LDA run on zirconium ruthenium carbide (Zr₂Ru₆C) in Fm-3m finished: cell volume per atom = 13.6 Å^3/atom
GAM run on chromium ruthenium zinc nitride (CrRu₂ZnN) in P4/mmm finished: magnetic moment per atom = 0.49 μ_B/atom
MACE-MPA-0 (machine-learned potential) run on Hf4WN4 in I4/m, +2.4% biaxial strain in the (100) plane finished: strain energy = 17.20 meV atom⁻¹, mean in-plane normal stress in the tension-positive convention = 8.900 GPa
PBEsol run on Nb₃Pt₂ intermetallic in I4/mmm finished: bulk modulus B = 221 GPa
r2SCAN+D3(BJ) run on MoWAs₂Br₂ in P3m1, -1% isotropic strain within the (0001) plane finished: a-axis lattice constant = 3.247 angstrom, length of lattice vector c = 13.25 angstrom, volumetric mass density = 8.095 g/cc, mean nearest-neighbour distance = 2.560 angstrom, shortest Mo–X distance (X in the first shell) = 2.548 angstrom, d_max from Mo to its first coordination shell = 2.582 angstrom
mBEEF run on AlTaNi₂ intermetallic in P4/mmm finished: cell volume per atom = 12.6 Å^3/atom
r2SCAN run on platinum nickel germanide (Pt₃Ni₄Ge₄) in P3m1 finished: cell volume per atom = 14.2 Å^3/atom
r2SCAN+rVV10 run on niobium molybdenum telluride (Nb₂MoTe₆) in C2/m finished: heat of formation = -0.43 eV/atom
HSE06 run on NiAg₂Sr₂O₂Se₂ in I4/mmm (remark: doubtful) finished: computed energy band gap = 0.53 eV
SevenNet-l3i5 (machine-learned potential) run on LaY₃Ag₂ intermetallic in P4/mmm, uniaxial strain ε = +3.6% along [110] finished: strain energy = 5.005 meV atom⁻¹, uniaxial stress (+ tensile, − compressive) = 1.595 GPa
r2SCAN run on α-PbO2-type tin dioxide finished: cell volume per atom = 11.9 Å^3/atom [observed: SnO2 (P42/mnm): volume 11.92 Å³/atom (diffraction)]
HSE06 run on cadmium beryllium selenide (Cd₃Be₂Se₅) in Imm2 finished: heat of formation = -0.77 eV/atom